Calculated properties

| Crystal | Space group | Theory | Result | lab value |
|---|---|---|---|---|
| BeCa2O3 | Cmcm | DFT (r2SCAN) | G 61 GPa; Young's modulus E 157 GPa | - |
| In2B | P21/m | DFT (r2SCAN) | volume per atom 20.5 Å3/atom | - |
| Ca3TiRh4Sn12 | P42/mcm | DFT (r2SCAN) | ΔHf -0.48 eV/atom | - |
| Mo5Si2 | I4_1/amd | DFT (r2SCAN) | D_calc 8.81 g cm⁻³; decomposition energy (negative if stable) 62 meV atom⁻¹; cohesive energy per atom 5.64 eV/atom; DOS(EF) 0.44 per eV per atom | - |
| CeCl6CoIn | Pc | r²SCAN+U | maximum magnetic moment on an individual atom 2.69 μ_B; magnetization 0.00 T | - |
| B2Ir3Sc | P6/mmm | DFT (r2SCAN) | D_calc 13.85 g cm⁻³; decomposition energy (negative if stable) 57 meV atom⁻¹; cohesive energy per atom 6.98 eV/atom; DOS(EF) 0.15 per eV per atom | - |
| AlNb3O6 | P6_322 | DFT (r2SCAN) | volume per atom 11.0 Å3/atom | - |
| YFeZnGe2 | P3m1 | DFT (r2SCAN) | G 38 GPa; Young's modulus E 99 GPa | - |
| lithium manganese(III) oxide | Pmmn | hybrid DFT (HSE06) | ΔHf -2.05 eV/atom | formation enthalpy = -839.4 kJ/mol, or -2.175 eV/atom (powder, 300 K) |
| CrN3Ti2 | Immm | DFT-PBEsol | volume per atom 9.0 Å3/atom | - |
| YFeIr | Imma | DFT (r2SCAN) | D_calc 10.77 g cm⁻³; decomposition energy (negative if stable) 4 meV atom⁻¹; cohesive energy per atom 5.89 eV/atom; DOS(EF) 0.55 per eV per atom | - |
| yttrium oxycyanamide | P-3m1 | AFQMC on cohesion (against r²SCAN) | cohesive energy correction ΔE_coh from AFQMC 0.01 eV/atom | - |